- beryllium silicon nitride (space group R-3m, rhombohedral): r2SCAN meta-GGA volume 7.0 Å³/atom [experiment: BeSiN2 (Pna21): volume = 8.36 Å³/atom (diffraction)]
- NbLa2O5 (space group C2/m, monoclinic): PET-MAD, harmonic, on a structure that the potential relaxed and DFT didn't lowest optical phonon at Γ (negative if imaginary) by a learned potential 99 cm⁻¹, highest phonon at Γ without the LO shift by a learned potential 680 cm⁻¹, lowest phonon among the waves that double the cell (negative if imaginary) by a learned potential 53 cm⁻¹, most imaginary phonon (negative, or 0 if there is none) by a learned potential 0 cm⁻¹, top of the phonon spectrum by a learned potential 680 cm⁻¹, mean phonon frequency by a learned potential 289 cm⁻¹
- Co4CrTi3Si4 (space group Pmc2_1, orthorhombic): r2SCAN meta-GGA formation energy -0.66 eV/atom
- Sn2NbTi (space group P6/mmm, hexagonal): r2SCAN meta-GGA calculated band gap 0.00 eV
- RuTlO4 (space group P1, triclinic): r2SCAN meta-GGA density 7.97 g/cm³, energy above competing phases 38 meV/atom, cohesive energy 4.21 eV/atom, states at Fermi level 0.10 per eV per atom
- VRu3Si2 (space group P4/nmm): r2SCAN meta-GGA bulk modulus 272 GPa
- Al2In2FeO6N (space group P6_3mc, hexagonal): r2SCAN+U formation energy -2.15 eV/atom
- NiAlTaO6 (space group P2_1, monoclinic): r2SCAN+U formation energy -2.41 eV/atom
- Zn4SbSe2Br (space group I-42m, tetragonal): HSE06 hybrid DFT calculated band gap 1.74 eV
- Fe2MoO6 (space group Cm): r2SCAN+U volume 13.7 Å³/atom
- Pt4Si (space group P6_3/mmc, hexagonal): r2SCAN meta-GGA volume 15.0 Å³/atom
- Si2Sb2Te (space group P2/c, monoclinic): r2SCAN+rVV10 formation energy 0.03 eV/atom
- Fe2(S2)(SO4)2·22H2O (space group P-1): r2SCAN+rVV10 shear modulus 8 GPa, Young's modulus 22 GPa
- MoSiC2 (space group R3m, rhombohedral): HSE06 hybrid DFT calculated band gap 0.54 eV
- In2GeS (space group I-42d), (101) surface: r2SCAN+rVV10 surface energy 0.74 J/m2
- IrAl2O6 (space group C2, monoclinic): r2SCAN meta-GGA volume 9.4 Å³/atom